Computed values

rhenium(VI) fluoride (ReF6) in P-31m; DFT-LDA; magnetic moment per atom: 0.14 μ_B/atom
LaCdPSe in R-3m, on the lattice of LaCdPS; r2SCAN meta-GGA; elastic stiffness c33: 92.24 GPa; elastic stiffness c44: 33.91 GPa; polycrystalline Poisson's ratio ν (Hill average): 0.343; longitudinal wave velocity of the polycrystalline aggregate: 4.223 km/s; transverse sound velocity vt of the polycrystalline aggregate: 2.065 km/s; Debye characteristic temperature from elastic data: 236.0 K
La3CuHfSe7 in P6_3; r2SCANh; calculated Eg: 2.71 eV
CoSnF6 in I4/m, spins alternating (101) planes; evGW0@r2SCAN (remark: doubtful: the cells may differ in a second way, such as a distortion that only some of them made, so their differences needn't come from the stated change); calculated Eg: 5.44 eV
Y3FeMg5 in P-62m, on the lattice of Y3FeIn5; SOGGA; N(E) within ~0.2 eV of EF: 1.224 states/eV per atom; spin polarisation near the Fermi level: -17.19 %; largest atomic spin magnetic moment: 2.181 μB
GeSc4Se7 in P-3m1, +2.25% uniaxial strain along [11-20]; HSE06 hybrid DFT; calculated minimum vertical band gap: 1.847 eV
wolframite InTaO4 in P2/c, -1% biaxial strain in the (010) plane; r2SCAN meta-GGA; reciprocal of the direction-averaged inverse hole effective mass: 2.031 m₀; median energy of optical excitations: 8.447 eV; E_strain: 2.566 meV atom⁻¹; mean biaxial stress (tension positive): -3.085 GPa
HfIrSb in P4/nmm; optPBE-vdW; energy difference ΔE with respect to the F-43m ordered configuration: 265.6 meV atom⁻¹
MoIrCuAl5 in P3m1; TM; N(E) within ~0.2 eV of EF: 0.577 states/eV per atom
Fe2Co2Pd5Au3 in Cm; EAM (force field); shear modulus (VRH average): 52.03 GPa; E_VRH: 142.7 GPa; polycrystalline Poisson's ratio ν (Hill average): 0.371; longitudinal wave velocity of the polycrystalline aggregate: 4.391 km/s; transverse sound velocity vt of the polycrystalline aggregate: 1.988 km/s; Debye characteristic temperature from elastic data: 275.5 K
platinous sulfide (PtS) in P4_2/mmc, -0.75% biaxial strain in the (001) plane; rSCAN; reciprocal of the direction-averaged inverse hole effective mass: 0.422 m₀; E_strain: 1.224 meV atom⁻¹; mean biaxial stress (tension positive): -1.306 GPa
Cs4PtO4 in C2/m, +3% biaxial strain in the (001) plane; DFT (PBEsol); atomic volume: 24.5 Å3/atom
BaAu2Si in P6_3/mmc, on the lattice of BaNi2Si; r2SCAN meta-GGA; N(E) within ~0.2 eV of EF: 0.399 states/eV per atom; shear modulus (VRH average): 45.70 GPa; E_VRH: 126.0 GPa; elastic stiffness c11: 249.4 GPa; elastic stiffness c12: 144.1 GPa; elastic stiffness c13: 149.1 GPa
tungsten(IV) oxide (WO2) in Pbcn, on the lattice of TiO2; LAK; N(E) within ~0.4 eV of EF: 0.262 states/eV per atom
molybdenum diarsenide (MoAs2) in C2/m, +2% biaxial strain in the (010) plane; r2SCAN meta-GGA; atomic volume: 17.5 Å3/atom [measured: unstrained MoAs2 (C2): volume 16.77 Å³/atom (diffraction)]
CsNa2NbSe4 in I-42m; r2SCAN meta-GGA (remark: without LO-TO splitting); maximum zone-center phonon frequency (no LO-TO splitting): 311 1/cm
CsCaSbCl6 in P312; HSE06 hybrid DFT; calculated minimum vertical band gap: 4.461 eV; median energy of optical excitations: 9.135 eV
Fe2BC3 in Fmm2; r2SCAN meta-GGA (remark: doubtful); lowest q = 0 optical phonon frequency ν_opt (minus sign if imaginary): -50.74 1/cm
Y2Ga2Ge2N in I4/mmm, at 5 GPa; r2SCAN-L; N(E) within ~0.2 eV of EF: 0.352 states/eV per atom
SmNiRuGe2 in I-4m2, at 3 GPa; r2SCAN meta-GGA; magnetic moment per atom: 1.14 μ_B/atom
PdNi2CuIn6 in Pm; r2SCAN meta-GGA; average Cu-site bond length (11 nearest neighbors): 2.816 Å
t-hafnium dioxide, +1.6% uniaxial strain along [110]; HSE06 hybrid DFT; calculated Eg: 6.24 eV [measured: unstrained HfO2 (phase not stated): band gap 5.65 eV (indirect)]
MnRuRhGe in F-43m; DFT-LDA; lowest q = 0 optical phonon frequency ν_opt (minus sign if imaginary): 192.6 1/cm
wolframite-type gallium orthotantalate, -2% biaxial strain in the (010) plane; AM05; calculated Eg: 3.52 eV [measured: unstrained GaTaO4 (P2/c): band gap 4.61 eV (powder, diffuse reflectance)]
Ru7Ir in P4/mmm; PBEsol+DMFT; max. long-lived d moment (PM state): 0.537 μB; largest instantaneous d-electron local moment: 1.651 μB; ratio of the quasiparticle effective mass to the band mass: 1.727
In2CoSn in F-43m; SevenNet-0 (machine-learned potential) (remark: without LO-TO splitting); maximum zone-center phonon frequency (no LO-TO splitting): 105 1/cm
Ca2PbI6 in P-31m; PBEsol+D3(BJ); atomic volume: 37.0 Å3/atom
BeZnSnGeP4 in Aem2; vdW-DF2; reciprocal of the direction-averaged inverse hole effective mass: 0.223 m₀
V2Sn in I4/mmm, +4.5% biaxial strain in the (001) plane, other dimensions held; mBEEF; N(E) within ~0.2 eV of EF: 0.670 states/eV per atom; Fermi velocity averaged over the Fermi surface: 3.078 10⁵ m/s; E_strain: 70.27 meV atom⁻¹; mean biaxial stress (tension positive): 13.79 GPa
V3MoCo3Al in P-6m2; DFT (PBEsol); N(E) within ~0.2 eV of EF: 1.091 states/eV per atom
Ag2TiS3 in Cmc2_1; r2SCAN meta-GGA; me*: 0.93 m₀
Sr4SeTe3 in Cmmm, on the lattice of Ca4SeTe3; r2SCAN meta-GGA; Debye characteristic temperature from elastic data: 255.3 K